CuNbO3F (P-1): calculated and measured properties

### Volume
| source | value | notes |
|---|---|---|
| lab | 12.44 Å³/atom | diffraction |
| r²SCAN+U | 12.5 Å³/atom | calculated |
| r²SCAN+U+rVV10 | 12.24 Å³/atom | calculated |
| r²SCANh | 12.42 Å³/atom | calculated |
| r²SCAN+rVV10 | 11.36 Å³/atom | calculated |
| r²SCAN | 12.49 Å³/atom | calculated |